Simulation summary

[PBE+D3(BJ)] Mo₃ReS₄Se₄ [No. 156], at 2 gigapascals: a = 3.176 Å, c-axis length = 24.25 Å, mass density = 7.198 g/cm3, average distance from each atom to its closest neighbor = 2.443 Å, distance from molybdenum to the closest atom in its first coordination shell = 2.394 Å, distance from Mo to its farthest first-shell neighbor = 2.512 Å
[DFT-PBEsol] Pd₃PtAl₃Ge [No. 146], (0001) in-plane biaxial strain of +1.6%: a = 7.022 Å, c-axis length = 8.274 Å, mass density = 9.416 g/cm3, average distance from each atom to its closest neighbor = 2.558 Å, distance from palladium to the closest atom in its first coordination shell = 2.546 Å, distance from Pd to its farthest first-shell neighbor = 3.060 Å
[DFT-PBE] KLaZr2O6 [I-42m], -0.8% biaxial strain in the (001) plane: a = 5.734 Å, c-axis length = 8.504 Å, mass density = 5.422 g/cm3, average distance from each atom to its closest neighbor = 2.209 Å, distance from zirconium to the closest atom in its first coordination shell = 2.100 Å, distance from Zr to its farthest first-shell neighbor = 2.126 Å
[PBE+U] Cr₂Sb₂Ga₂O₉ [No. 55]: a = 8.170 Å, lattice parameter b = 8.257 Å, c-axis length = 5.977 Å
[PBE+U] Rb₂FeSe₂O₆ [No. 166]: a = 5.723 Å, c-axis length = 19.73 Å
[DFT-PBE] Fe₃Pd₇Ga₄ [No. 146]: a = 11.54 Å, c-axis length = 5.371 Å
[DFT-PBE] KAgSeO₆ [No. 149], at 12 gigapascals (remark: doubtful): a = 5.015 Å, c-axis length = 5.264 Å, average distance from the Ag site to its 6 nearest neighbors = 1.999 Å
[DFT-PBE] Al2S3 [R-3c], -1.5% biaxial strain in the (0001) plane: a = 5.982 Å, c-axis length = 16.60 Å, mass density = 2.908 g/cm3, average distance from each atom to its closest neighbor = 2.370 Å, distance from aluminum to the closest atom in its first coordination shell = 2.370 Å, distance from Al to its farthest first-shell neighbor = 2.453 Å [experiment: unstrained Al2S3 (γ, R-3c): density 2.36 g/cm³]
[DFT-PBE] InAlAsSb [No. 160]: a = 4.384 Å, c-axis length = 21.37 Å, mass density = 4.741 g/cm3, average distance from each atom to its closest neighbor = 2.582 Å, distance from aluminum to the closest atom in its first coordination shell = 2.480 Å, distance from Al to its farthest first-shell neighbor = 2.685 Å
[PBE+D3(BJ)] W₂MoS₄Se₂ [No. 156]: a = 3.198 Å, c-axis length = 18.41 Å, mass density = 7.636 g/cm3, average distance from each atom to its closest neighbor = 2.435 Å, distance from selenium to the closest atom in its first coordination shell = 2.527 Å, distance from Se to its farthest first-shell neighbor = 2.529 Å
[DFT (LDA)] cubic perovskite caesium lead fluoride, uniaxial [111] strain of +1%: a = 4.720 Å, mass density = 6.271 g/cm3, average distance from each atom to its closest neighbor = 2.552 Å, distance from fluorine to the closest atom in its first coordination shell = 2.360 Å, distance from F to its farthest first-shell neighbor = 2.360 Å, mean lateral strain ε_lat = -0.417 % [experiment: unstrained CsPbF3 (Pm-3m): density 6 g/cm³; unstrained CsPbF3 (perovskite, Pm-3m): a = 4.81 Å (high-temperature form)]
[DFT-PBEsol] Ti₂V₄TaNbSi₈ [No. 38], uniaxial [100] strain of -1.6%: a = 7.836 Å, lattice parameter b = 6.211 Å, c-axis length = 9.198 Å, mass density = 5.920 g/cm3, average distance from each atom to its closest neighbor = 2.552 Å, distance from tantalum to the closest atom in its first coordination shell = 2.609 Å
[DFT-PBE] Sn₄Ge₃ [No. 12], (010) in-plane biaxial strain of +1.2%: a = 13.61 Å, lattice parameter b = 4.289 Å, c-axis length = 6.817 Å, mass density = 6.426 g/cm3, average distance from each atom to its closest neighbor = 2.931 Å, distance from tin to the closest atom in its first coordination shell = 2.953 Å
[DFT-PBEsol] CoNi₂Cu₂ [No. 160], at 10 gigapascals: a = 2.431 Å, c-axis length = 30.03 Å, mass density = 9.831 g/cm3, average distance from each atom to its closest neighbor = 2.415 Å, distance from cobalt to the closest atom in its first coordination shell = 2.390 Å, distance from Co to its farthest first-shell neighbor = 2.476 Å
[DFT-PBEsol] Zr3C2 [P63/mmc], at 4 GPa: a = 3.271 Å, c-axis length = 16.23 Å, mass density = 6.577 g/cm3, average distance from each atom to its closest neighbor = 2.245 Å, distance from carbon to the closest atom in its first coordination shell = 2.220 Å, distance from C to its farthest first-shell neighbor = 2.348 Å
[DFT-PBEsol] pyrochlore Y₂Mn₂O₇, spin-restricted: a = 9.794 Å, mass density = 5.651 g/cm3, average distance from each atom to its closest neighbor = 1.944 Å [experiment: Y2Mn2O7 (Fd-3m): a = 9.901 Å (powder)]
[DFT-PBEsol] Ga₂TeS [No. 69], at 4 gigapascals: a = 6.334 Å, lattice parameter b = 10.25 Å, c-axis length = 10.45 Å, mass density = 5.853 g/cm3, average distance from each atom to its closest neighbor = 2.588 Å, average distance from the Ga site to the atoms in its nearest-neighbour shell = 2.829 Å
[DFT-PBE] Zr₂Ti₂Fe₅Ni₃ [No. 194]: a = 4.873 Å, c-axis length = 15.72 Å
[PBE+U] double perovskite lanthanum cobalt manganese oxide [No. 14]: a = 5.544 Å, lattice parameter b = 5.595 Å, c-axis length = 9.583 Å, cell angle beta (conventional cell) = 125.1 ° [experiment: a = 5.522, b = 5.486 Å (polycrystal, X-ray powder diffraction, on the paper's own axes)]
[DFT-PBEsol] GdO₂ [No. 225], at 4 gigapascals: a = 5.335 Å, mass density = 8.278 g/cm3, average distance from each atom to its closest neighbor = 2.310 Å, average distance from the Gd site to its 8 nearest neighbors = 2.310 Å
[DFT (r2SCAN)] Ti2PtPdSi4 [Pm], +1% uniaxial strain along [010]: a = 4.702 Å, lattice parameter b = 3.805 Å, c-axis length = 6.600 Å, mass density = 7.166 g/cm3, average distance from each atom to its closest neighbor = 2.431 Å, distance from titanium to the closest atom in its first coordination shell = 2.424 Å
[DFT-PBE] HfNI, sheet: a = 3.705 Å, average distance from each atom to its closest neighbor = 2.450 Å, vertical height h between the lowest and highest atoms = 6.952 Å
[DFT-PBE] manganese germanium nitride [No. 156] (remark: not the ground state): a = 3.043 Å, c-axis length = 5.635 Å, mass density = 5.718 g/cm3, average distance from each atom to its closest neighbor = 1.919 Å, distance from nitrogen to the closest atom in its first coordination shell = 1.907 Å, distance from N to its farthest first-shell neighbor = 2.120 Å [experiment: MnGeN2 (MgGeN2 type, orthorhombic, Pna21): density 5.388 g/cm³ (calculated from unit cell)]
[DFT-PBE] magnesium germanium nitride [No. 156], (0001) in-plane biaxial strain of +0.5%: a = 3.260 Å, c-axis length = 5.396 Å, mass density = 4.177 g/cm3, average distance from each atom to its closest neighbor = 1.897 Å, distance from nitrogen to the closest atom in its first coordination shell = 1.776 Å, distance from N to its farthest first-shell neighbor = 2.170 Å [experiment: unstrained MgGeN2 (Pna21): density 4.41 g/cm³ (X-ray density, X-ray powder diffraction)]